At the GGA-PBE level, NiTi3Si4 [#6] shows a density of states within about 0.2 eV of the Fermi level of 0.485 states/eV per atom. According to GGA-PBE, PdPt2Ti [#99] (keeping the TiCo2Pd lattice) (remark: doubtful) has a density of states within about 0.2 eV of the Fermi level of 0.971 states/eV per atom and a largest spin moment on one atom of 0.204 μB. At the LDA level, PbCoH3 [#63] (ε_biax = +2.4% in the (010) plane) shows a density of states within about 0.2 eV of the Fermi level of 0.397 states/eV per atom, an energy relative to the unstrained cell of 6.596 meV/atom and a mean in-plane stress, positive in tension of 4.218 GPa. At the LDA (VWN) level, TiSeTe [#156] shows a density of states within about 0.2 eV of the Fermi level of 0.438 states/eV per atom. At the r²SCAN level, NbSiAs [P4/nmm] shows a density of states within about 0.2 eV of the Fermi level of 0.184 states/eV per atom. At the LDA level, MoCoSi [P-62m] (on the lattice of MoCoGe) shows a density of states within about 0.2 eV of the Fermi level of 1.452 states/eV per atom and a largest spin moment on one atom of 0.000 μB. According to GGA-PBEsol, IrRuSi4 [#166] (keeping the RuCoSi4 lattice) has a density of states within about 0.2 eV of the Fermi level of 0.396 states/eV per atom. At the GGA-PBEsol level, ordered Hf0.5Ti0.5Si2 [#38] (+1% uniaxial strain parallel to [001]) shows a density of states within about 0.2 eV of the Fermi level of 0.223 states/eV per atom, an energy relative to the unstrained cell of 0.788 meV/atom and a uniaxial stress, positive in tension of 1.628 GPa. According to GGA-PBE, Tl2CaSi2 [#99] (ε_biax = -1% in the (110) plane) (remark: doubtful) has a density of states within about 0.2 eV of the Fermi level of 0.278 states/eV per atom. According to GGA-PBE, Sr2NbTiO6 [P4/mmm] has a density of states within about 0.2 eV of the Fermi level of 0.205 states/eV per atom. At the WC level, MoZrN2 [#164] shows a density of states within about 0.2 eV of the Fermi level of 0.300 states/eV per atom and a mean Fermi velocity of 3.691 10⁵ m/s. According to GGA-PBEsol, Ti4WC5 [#166] (ε_biax = -0.75% in the (0001) plane) has a density of states within about 0.2 eV of the Fermi level of 0.235 states/eV per atom, an energy relative to the unstrained cell of 2.177 meV/atom and a mean in-plane stress, positive in tension of -4.650 GPa. According to r²SCAN+rVV10, ZnFeTe2 [#160] (remark: not the ground state) has a density of states within about 0.2 eV of the Fermi level of 0.441 states/eV per atom, a mean Fermi velocity of 3.258 10⁵ m/s, a spin polarisation near the Fermi level of -63.80 % and a largest spin moment on one atom of 3.346 μB. According to GGA-PBEsol, rhombohedral Sb [#166] (ε_biax = -2% in the (0001) plane) (remark: doubtful) has a density of states within about 0.2 eV of the Fermi level of 0.172 states/eV per atom. According to PBE+D3(BJ), TiPtTe4 [P2/m] has a density of states within about 0.2 eV of the Fermi level of 0.576 states/eV per atom, a spin polarisation near the Fermi level of 18.63 % and a largest spin moment on one atom of 0.177 μB. According to LDA+U, TaFeBa2O6 [#123] (shear strain of +3% between the [001] and [110] directions) has a density of states within about 0.2 eV of the Fermi level of 0.045 states/eV per atom, a spin polarisation near the Fermi level of 26.91 % and a largest spin moment on one atom of 4.138 μB. According to GGA-PBE, ordered PdGe0.5Si0.5 [#26] has a density of states within about 0.2 eV of the Fermi level of 0.289 states/eV per atom. At the GGA-PBE level, VNbSiN [R3m] (at 1.5 GPa) shows a density of states within about 0.2 eV of the Fermi level of 0.904 states/eV per atom and a mean Fermi velocity of 3.090 10⁵ m/s. According to GGA-PBEsol, Pb3HgVP4 [P-43m] (at 8 GPa) (remark: doubtful) has a density of states within about 0.2 eV of the Fermi level of 0.493 states/eV per atom. According to GGA-PBE, an atomically thin sheet of Ge2S2TeSe (biaxially strained in plane by +0.8%) has a density of states within about 0.2 eV of the Fermi level of 0.321 states/eV per atom, an energy relative to the unstrained cell of 1.266 meV/atom and a mean in-plane stress, positive in tension of 0.704 N/m. At the RPBE level, Mn3Ge [Pm-3n] shows a density of states within about 0.2 eV of the Fermi level of 1.379 states/eV per atom, a spin polarisation near the Fermi level of 42.16 % and a largest spin moment on one atom of 0.812 μB. Experimentally, Mn3Ge (P63/mmc) has an ordered moment of 2.5 μB (for Mn, roughly, at 100 K, by neutron diffraction, on a powder). At the GGA-PBE level, B2CoNi [#123] shows a density of states within about 0.2 eV of the Fermi level of 0.454 states/eV per atom, a mean Fermi velocity of 4.222 10⁵ m/s, a spin polarisation near the Fermi level of 18.27 %, a largest spin moment on one atom of 0.574 μB, a Drude plasma energy (mean over directions) of 6.168 eV and a Drude plasma energy (in the basal plane) of 6.506 eV. At the RPBE level, NiPtCoFe [#47] (uniaxial [010] strain of +1.5%, laterally clamped) shows a density of states within about 0.2 eV of the Fermi level of 0.682 states/eV per atom, a spin polarisation near the Fermi level of -46.32 % and a largest spin moment on one atom of 2.913 μB. At the PBEsol+SOC level, α-Hf shows a density of states within about 0.2 eV of the Fermi level of 0.838 states/eV per atom and a mean Fermi velocity of 3.674 10⁵ m/s.